At the DD-RSH-CAM level, trigonal TiNaKF6 (P312, trigonal) (ε_biax = +3% in the (10-10) plane, all other strains zero) shows a calculated band gap of 12.68 eV.
At the r2SCAN level, rhombohedral TlLi2PBr6 (R-3, rhombohedral) shows a volume of 30.1 Å³ per atom.
At the r2SCAN+D3(BJ)-ATM level, hexagonal BiSF (P63mc, hexagonal) (remark: without LO-TO splitting) shows a highest zone-center phonon frequency of 284 cm⁻¹.
At the WC level, CaPdCuP2 (I-4m2) shows a formation energy of -0.81 eV per atom.
According to rev-vdW-DF2, monoclinic TaFeSe3 (P21/m, monoclinic) (remark: not the ground state; doubtful: it includes the strain energy of another functional's geometry) has a formation energy of -0.55 eV per atom.
At the HSE06 level, orthorhombic potassium aurate (Cmcm, orthorhombic) ((001) in-plane biaxial strain of -1.5%) shows a calculated smallest direct gap of 3.707 eV.
According to HSE06, YNbGe (P4/nmm) has a density of states within about 0.2 eV of the Fermi level of 0.892 states/eV per atom.
According to PBEsol, GdBa2SbO6 double perovskite has a lowest optical phonon at the zone centre (negative if imaginary) of -86.12 cm⁻¹.
According to r2SCAN, rhombohedral perovskite lanthanum gallate (+1.2% strain applied along the [1-100] axis) has a calculated smallest direct gap of 4.486 eV. When unstrained LaGaO3 (Pnma) is measured, the band gap is 4.4 eV.
At the PET-OMat-S (machine-learned potential) level, rhombohedral ordered CdS0.25Se0.75 (R3m, rhombohedral) ((0001) in-plane biaxial strain of -1%) (remark: without LO-TO splitting) shows a highest zone-center phonon frequency of 260 cm⁻¹.
According to MACE-MPA-0 (machine-learned potential), rhombohedral ordered Ga0.5Al1.5PBi (R3m, rhombohedral) has a lowest optical phonon at the zone centre (negative if imaginary) of 34.16 cm⁻¹.
At the PBEsol level, CdSb-type zinc monoarsenide shows a lowest optical phonon at the zone centre (negative if imaginary) of 50.51 cm⁻¹, a mean lattice thermal conductivity at 300 K of 2.863 W/(m K) and a mean lattice thermal conductivity at 300 K with a single isotope of each element of 2.875 W/(m K). Experimentally, it has a thermal conductivity of 2 W/(m K) (295 K, total conductivity measured at 2-400 K).
According to r2SCAN, ScInN2 (P-4m2) (+0.75% uniaxial strain along [001]) has a lattice constant a of 3.505 Å, a lattice constant c of 4.917 Å, a density of 5.163 g/cm³, a mean distance to the nearest neighbour of 2.124 Å, a shortest distance from N to its first shell of neighbours of 2.107 Å and a longest distance from N to its first shell of neighbours of 2.175 Å.
According to r2SCAN, rhombohedral mercuric hexafluorosilicate (R-3, rhombohedral) has a lowest optical phonon at the zone centre (negative if imaginary) of 112.2 cm⁻¹, a mean electronic relative permittivity of 2.377, a long-wavelength refractive index (mean over directions) of 1.542 and a birefringence (extraordinary less ordinary index) of 0.013.
According to r2SCAN, tetragonal Mn3VNb2 (P4/mmm, tetragonal) (ε_biax = +3% in the (110) plane, all other strains zero) has a lowest optical phonon at the zone centre (negative if imaginary) of 95.57 cm⁻¹.
At the PBEsol level, orthorhombic GaLaTe2 (Pmc21, orthorhombic) shows a mean electron effective mass of 0.73 electron masses.
At the PBEsol level, rhombohedral Al4NAsSb2 (R3m, rhombohedral) shows a density of states within about 0.2 eV of the Fermi level of 0.126 states/eV per atom.
At the r2SCAN+rVV10 level, trigonal InPbCsCl6 (P312, trigonal) shows a calculated smallest direct gap of 4.069 eV.
According to r2SCAN, tetragonal AgGdO (P4/nmm, tetragonal) has a transverse speed of sound in a polycrystal of 1.890 km/s and an elastic Debye temperature of 236.5 K.
At the r2SCAN level, NaAgTe (Cmme) (remark: doubtful: it relaxed to a cell whose proportions differ from the given one's by over 8%; without LO-TO splitting) shows a highest zone-center phonon frequency of 203 cm⁻¹.
According to r2SCAN+rVV10, tetragonal Ti5Rh4Ru (P4/mmm, tetragonal) has a volume of 14.5 Å³ per atom.
At the WC level, CrMnCoSi (F-43m) (remark: doubtful: it includes the strain energy of another functional's geometry) shows a formation energy of -0.34 eV per atom.
At the BEEF-vdW level, orthorhombic CuLi4NCl2 (Immm, orthorhombic) shows a mean electron effective mass of 0.44 electron masses.
According to r2SCAN, trigonal IrCsTe2 (P-3m1, trigonal) has a formation energy of -0.63 eV per atom.
At the PBEsol level, rhombohedral ordered GaP0.2As0.2Sb0.6 (R3m, rhombohedral) shows a volume of 25.6 Å³ per atom.
At the PET-OMat-S (machine-learned potential) level, cubic ScLiC (F-43m, cubic) (+1% strain applied along the [111] axis) shows an energy relative to the unstrained cell of 0.387 meV/atom and a uniaxial stress, positive in tension of 1.054 GPa.
According to r2SCAN, trigonal TiTlCsF6 (P312, trigonal) (in the CsTlZrF6 lattice) has a mean distance to the nearest neighbour of 2.126 Å and a mean distance from the Ti site to its 6 nearest neighbours of 1.884 Å.
According to rev-vdW-DF2, rhombohedral ordered Ba0.5Sr0.5Te (R3m, rhombohedral) has a hole mass (harmonic mean over directions) of 0.366 m_e.
According to r2SCAN, tetragonal W2VTi (P4/mmm, tetragonal) has a density of 12.78 g/cm³, a mean distance to the nearest neighbour of 2.677 Å, a lattice constant a of 3.093 Å, a lattice constant c of 6.336 Å and a mean distance from the Ti site to its 8 nearest neighbours of 2.751 Å.
According to PBEsol, hexagonal SnNi3 ((10-10) in-plane biaxial strain of -1.6%) has a density of states within about 0.2 eV of the Fermi level of 0.583 states/eV per atom, an energy relative to the unstrained cell of 6.873 meV/atom and a mean in-plane stress, positive in tension of -5.641 GPa.
According to LDA, cubic Sn2Ni (Fm-3m, cubic) has a density of states within about 0.2 eV of the Fermi level of 0.377 states/eV per atom, a shear modulus (Hill average) of 36.33 GPa, a Young's modulus (Hill average) of 97.55 GPa, a Poisson's ratio (Hill average) of 0.342, a longitudinal speed of sound in a polycrystal of 4.224 km/s and a transverse speed of sound in a polycrystal of 2.068 km/s.
At the HSE06 level, FePtSi2 (P4/mmm) shows a calculated band gap of 0.00 eV.